Calculated properties

| Crystal | Symmetry | System | Functional | Remark | V/N [Å³/atom] | experimental value |
|---|---|---|---|---|---|---|
| RbNiH | Cmcm | - | HSE06 | doubtful: the cells may be in different spin or electronic states, so their differences needn't come from the stated change | 23.2 | - |
| orthorhombic LaScInN3 | #44 | - | PET-OMat-S+D3(BJ) (machine-learned potential) | doubtful: it relaxed to a cell whose proportions differ from the given one's by over 8% | 14.2 | - |
| orthorhombic MgCrO4 | #63 | - | PET-OMAD-S (machine-learned potential) | - | 12.1 | volume 11.78 Å³/atom (diffraction) |
| orthorhombic SrN6 | #70 | at 5 GPa | AM05 | - | 13.7 | - |
| rhombohedral BiFeO3 | R3c | - | r2SCAN | - | 12.5 | volume 12.46 Å³/atom (298 K, diffraction) |
| RbSrRhF6 | P312 | - | AM05 | - | 17.3 | - |
| CaGa2O4 | Fd-3m | - | r2SCAN | - | 11.8 | CaGa2O4 (P21/c): volume 13.29 Å³/atom (diffraction) |
| GaAl2P3 | I-4m2 | -1% biaxial strain in the (001) plane | GFN1-xTB (tight binding) | - | 21.5 | - |
| tetragonal VSiW | #107 | - | optB86b-vdW | - | 13.8 | - |
| In7As2Sb5 | R3m | - | PBEsol | - | 32.8 | - |
| K2TlTaSe4 | I-42m | - | r²SCAN+D3(BJ)-ATM | - | 31.3 | - |
| trigonal CaMgPd2Ga2 | #164 | - | r2SCAN | - | 19.0 | - |
| trigonal Sn2ZrS3Se3 | #156 | at 2 GPa | PET-OMAD-S+D3(BJ) (machine-learned potential) | - | 21.3 | - |
| powellite (CaMoO4) | - | +1% biaxial strain in the (110) plane | HSE06 | - | 13.3 | unstrained CaMoO4 (I41/a): volume 12.98 Å³/atom (diffraction) |
| hexagonal Ti4C2SnP | #187 | - | SCAN | - | 13.7 | - |
| triclinic Mg4Hg2Te5S | #1 | - | HSE06 | - | 32.3 | - |
| CrB3 | R-3m | - | LDA | - | 7.6 | - |
| MgZn3Se3Te | P3m1 | -0.5% biaxial strain in the (11-20) plane | PBEsol | - | 24.5 | - |
| cubic LaCu4In | #216 | - | r2SCAN | - | 16.6 | - |
| tetragonal BaAg2SiSe4 | #121 | - | r²SCAN+D3(BJ) | - | 25.7 | - |
| ThOF2 | Pmmn | - | MS0 | - | 12.6 | - |
| Zr2B | R3m | - | vdW-DF2 | - | 17.8 | - |
| tetragonal Sc2PdRh | #123 | - | vdW-DF-cx | - | 16.9 | - |
| trigonal Cd3HgS2Se2 | #156 | - | PBEsol+D3 | - | 26.0 | - |